Computed values

Compound & Symmetry & Case & Method & Result & observed \\
\hline
Ti3Se4 & P63/m & tellurium-for-selenium substitution (Te_Se) (4-fold site), 1 of 16 replaced & PBEsol & a 9.833 Å; c 3.511 Å; mean dopant–neighbour distance over the 4 closest atoms 2.724 Å; relative change in volume per atom 1.132 % & - \\
platinum & - & substitutional lithium atom (Li_Pt), 1 of 27 replaced & PBEsol & a 3.904 Å; mean dopant–neighbour distance over the 12 closest atoms 2.718 Å; relative change in volume per atom -0.965 % & - \\
HfSn2GeO8 & Imm2 & bismuth-for-tin substitution (Bi_Sn) (site 2 of 2), 16.7% Bi-doped & PBE & a 6.772 Å; unit-cell parameter b 6.760 Å; c 6.387 Å; mean dopant–neighbour distance over the 6 closest atoms 2.216 Å; relative change in volume per atom 2.053 % & - \\
Mg2LaNi & Cmcm & - & r2SCAN & a 4.291 Å; unit-cell parameter b 10.09 Å; c 8.209 Å & a = 4.227, b = 10.303, c = 8.36 Å (on the paper's own axes) \\
2H-germanium & - & substitutional arsenic atom (As_Ge), 1 of 36 replaced & PBEsol & a 4.016 Å; c 6.610 Å; mean dopant–neighbour distance over the 4 closest atoms 2.507 Å; relative change in volume per atom 0.462 % & - \\
beta-gold monoselenide & - & - & PBEsol & a 7.813 Å; unit-cell parameter b 3.734 Å; c 6.454 Å; crystallographic density D_x 10.34 g/cc; average nearest-neighbor distance 2.463 Å; β angle of the conventional unit cell 109.6 ° & a = 8.355, b = 3.663, c = 6.262 Å (X-ray diffraction, on the paper's own axes) \\
Cd2Hg2SeTe3 & R3m & indium-for-mercury substitution (In_Hg) (next to 4 Te), 1 of 8 replaced & r2SCAN & a 4.605 Å; c 44.61 Å; mean dopant–neighbour distance over the 4 closest atoms 2.840 Å; relative change in volume per atom 0.849 % & - \\
cubic dititanium carbide & - & boron-for-carbon substitution (B_C), 25% B-doped & r2SCAN & a 8.691 Å; mean dopant–neighbour distance over the 6 closest atoms 2.162 Å; relative change in volume per atom 2.195 % & - \\
Au2In3Sn & R3m & cadmium-for-tin substitution (Cd_Sn), 1 of 4 replaced & r2SCAN & a 4.665 Å; c 22.86 Å; mean dopant–neighbour distance over the 4 closest atoms 2.868 Å; relative change in volume per atom -0.772 % & - \\
SnGeO4 & Cmmm & - & PBEsol & a 6.451 Å; unit-cell parameter b 6.562 Å; c 3.058 Å; crystallographic density D_x 6.551 g/cc; average nearest-neighbor distance 1.929 Å; shortest interatomic distance 1.884 Å & - \\
Al3As2Sb & P3m1 & selenium-for-antimony substitution (Se_Sb) (site 1 of 2), 25% Se-doped & PBE & a 4.172 Å; c 20.16 Å; mean dopant–neighbour distance over the 4 closest atoms 2.505 Å; relative change in volume per atom -1.439 % & - \\
GeSi5 & I-4m2 & antimony-for-silicon substitution (Sb_Si) (site 3 of 3), 1 of 25 replaced & PBEsol & a 3.891 Å; c 16.54 Å; mean dopant–neighbour distance over the 4 closest atoms 2.595 Å; relative change in volume per atom 1.527 % & - \\
Ga2CO & R3m & fluorine-for-oxygen substitution (F_O), 1 of 7 replaced & PBEsol & a 3.327 Å; c 15.78 Å; mean dopant–neighbour distance over the 4 closest atoms 2.260 Å; relative change in volume per atom 2.221 % & - \\
PbGe & F-43m & - & PBE & a 6.449 Å & - \\
C54 TiGe2 & Fddd & Hf substituting for Ti, 8.33% Hf & r2SCAN & a 5.036 Å; unit-cell parameter b 8.640 Å; c 8.806 Å; mean dopant–neighbour distance over the 10 closest atoms 2.828 Å; relative change in volume per atom 0.826 % & - \\
Hf3Ti2Ga3 & P63/mcm & - & LDA & a 7.735 Å; c 5.309 Å & - \\